Simulation summary

In the lab, InP (F-43m) shows a volume of 25.03 Å³/atom (diffraction). When zinc-blende InP (F-43m) is calculated with SevenNet-0 (machine-learned potential), the volume is 26.4 Å^3/atom.
We ran DFT-PBEsol on a (100)-oriented film of zirconium dioxide (~8 Å thick, outermost O replaced by Se) (remark: doubtful: the cells may differ in a second way, such as a distortion that only some of them made, so their differences needn't come from the stated change) and found that its ionization energy is 6.44 eV.
We ran DFT-PBE on MoW2O9 (Cmmm) (remark: doubtful: the gap is so narrow that the bands may be inverted) and found that its orientationally averaged effective hole mass (harmonic average) is 1.937 mₑ.
We ran MACE-MPA-0 (machine-learned potential) on CdBiS2Br (C2/m) and found that its formation energy is -0.63 eV/atom.
We ran PBE+D3(BJ) on the Ga$_{2}$AlNP$_{2}$(11-20) surface (P3m1, no. 156) (thickness t = 3.6 Å) (remark: doubtful: it includes the strain energy of another functional's geometry) and found that its γ$_{surf}$ is 0.72 J/m2.
Experiment gives KAlMo2O8 (P-3m1) a = 5.545, c = 7.07 Å and a density of 3.4 g/cm³ (X-ray density). When KAlMo2O8 (P-3m1) is calculated with DFT-PBE, the a-axis length is 5.609 Å, the unit cell dimension c is 7.330 Å, the D$_{calc}$ is 3.209 g/cm3, the average nearest-neighbor distance is 1.879 Å and the smallest interatomic separation is 1.734 Å.
When the neutral point defect $\mathrm{Vac_{Ge}}$ in GeSi$_{2}$N$_{4}$ (Cc, no. 9) (28-site supercell, all Δμ = 0 relative to the elemental phases) is calculated with DFT-PBE, the E$_{form}$ is 7.93 eV.
When the Co$_{2}$FeAl(110) surface (P4/mmm, no. 123) (thickness t = 8.1 Å) is calculated with DFT-PBE, the magnetization M is 1.25 μ_B/atom.
When the SrIn$_{2}$As$_{2}$(11-20) surface (P6$_{3}$/mmc, no. 194) (thickness t = 4.3 Å) is calculated with DFT-PBE, the γ$_{surf}$ is 0.49 J/m2.
When the neutral point defect $\mathrm{B_{i}}$ in tantalum mononitride (P-6m2, no. 187) ((0001)-oriented, in-plane biaxial strain of -2.4%, supercell size 36 atoms) is calculated with DFT-PBE, the near-Fermi-level density of states (DOS, window half-width ≈ 0.4 eV) is 0.202 states/eV per atom.
When the ordered In$_{0.8}$Ga$_{0.2}$As$_{0.4}$Sb$_{0.6}$(11-20) surface (R3m, no. 160) (thickness t = 8.9 Å) is calculated with DFT-PBE, the ionization energy is 4.58 eV.
We ran PET-OMAD-S (machine-learned potential) on HfZrGa (Ima2) and found that its volume is 19.4 Å^3/atom.
We ran r2SCAN+rVV10 on the point defect $\mathrm{Sb_{S}}$ in Mg$_{3}$SSe$_{2}$ (P3m1, no. 156) (1 in every 4 substituted) and found that its calculated largest gap near E$_{F}$ is 1.707 eV and its calculated electronic gap between occupied and empty levels is 0.000 eV.
When the neutral point defect $\mathrm{Ga_{As}}$ in Ga$_{2}$NAs (P3m1, no. 156) (36-site supercell, all Δμ = 0 relative to the elemental phases) is calculated with MACE-MPA-0 (machine-learned potential), the E$_{form}$ is 0.79 eV.
When ordered KCl$_{0.5}$Br$_{0.5}$ (R-3m, no. 166) is calculated with HSE06@PBE, the calculated largest gap near E$_{F}$ is 5.777 eV and the calculated electronic gap between occupied and empty levels is 5.777 eV.
When the ZrCuSiAs(100) surface (P4/nmm, no. 129) (thickness t = 7.3 Å) is calculated with optB88-vdW, the near-Fermi-level density of states (DOS, window half-width ≈ 0.2 eV) is 0.512 states/eV per atom.
When the Al$_{3}$N$_{2}$As(11-20) surface (P3m1, no. 156) (thickness t = 6.5 Å) is calculated with DFT-PBE (remark: doubtful: it includes the strain energy of another functional's geometry), the γ$_{surf}$ is 0.48 J/m2.
When the point defect $\mathrm{Sn_{Ti}}$ (next to 2 C and 4 N) in Ti$_{2}$CN (P4/mmm, no. 123) (1 in every 16 substituted) is calculated with DFT-PBE, the near-Fermi-level density of states (DOS, window half-width ≈ 0.4 eV) is 0.298 states/eV per atom.
When Pt substituting for Au in Nb3Au (Pm-3n) (1 in 8) is calculated with DFT-PBEsol, the a-axis length is 5.165 Å, the mean distance between the dopant and its 12 nearest neighbours is 2.868 Å and the per-atom volume change ΔV/V$_{0}$ is -0.289 %.
We ran DFT-PBEsol on the SrCuZnGe$_{2}$(100) surface (I-4m2, no. 119) (thickness t = 4.2 Å) and found that its electron work function is 3.68 eV.
When the (0001) surface plane of akimotoite (magnesium metasilicate) (R-3, no. 148) (thickness t = 9.1 Å) is calculated with DFT-r2SCAN, the average nearest-neighbor distance is 1.804 Å, the z$_{max}$ − z$_{min}$ of the slab's atomic positions is 7.418 Å and the smallest interatomic separation is 1.740 Å.
When ordered Cd$_{0.5}$Hg$_{0.5}$S (P3m1, no. 156) is calculated with DFT-HSE06, the calculated VBM–CBM gap is 1.22 eV.
We ran rev-vdW-DF2 on an isolated sheet of HfPtS$_{4}$ (P2/m, no. 10) (2 ML) (remark: doubtful: the cells may differ in a second way, such as a distortion that only some of them made, so their differences needn't come from the stated change) and found that its average nearest-neighbor distance is 2.434 Å, its vertical distance between the top and bottom atoms is 8.749 Å and its average layer spacing d$_{avg}$ is 5.668 Å.
We ran GFN1-xTB (tight binding) on the neutral point defect $\mathrm{Vac_{Ge}}$ (site 2 of 3) in germanium carbide (Imm2, no. 44) (30 atoms per supercell) and found that its near-Fermi-level density of states (DOS, window half-width ≈ 0.4 eV) is 0.151 states/eV per atom.
We ran GFN1-xTB (tight binding) on SiGe7 (P-43m) and found that its transverse elastic wave velocity in the polycrystal is 2.742 km s⁻¹ and its elastic-constant Debye temperature T$_{D}$ is 315.6 K.
When the (010) surface of Ge2Sc2Se2Te3 (Cm) (8.5 Å film) is calculated with DFT-HSE06, the calculated VBM–CBM gap is 1.64 eV.
We ran DFT-PBE on the CeFeCoGe$_{2}$(100) surface (I-4m2, no. 119) (thickness t = 8.0 Å) (remark: doubtful) and found that its electron work function is 3.79 eV.
When the ordered AlAs$_{0.5}$P$_{0.5}$(010) surface (Pmc2$_{1}$, no. 26) (thickness t = 6.8 Å) is calculated with DFT-PBEsol, the calculated minimum vertical band gap is 1.539 eV.
We ran DFT-r2SCAN on the point defect $\mathrm{Lu_{Ca}}$ in cesium calcium chloride (Cmmm, no. 65) (-1.5% biaxial strain in the (110) plane (indexed on the ordered cell), 1 in 6) (remark: doubtful: it includes the strain energy of another functional's geometry) and found that its energy of substitution is 2.74 eV.
We ran PET-OMat-S (machine-learned potential) on Hf substituting for Ti in delta-TiH2 (Fm-3m) (1 in 16) and found that its energy of substitution is 0.07 eV.
When the point defect $\mathrm{Sn_{Ge}}$ (site 4 of 5) in Ge$_{5}$Si$_{9}$ (R3m, no. 160) (1 in every 15 substituted) is calculated with HSE06@PBE, the calculated electronic gap between occupied and empty levels is 0.771 eV.
When WMoO6 (Pm) is calculated with DFT-r2SCAN (remark: doubtful), the orientationally averaged effective hole mass (harmonic average) is 1.745 mₑ.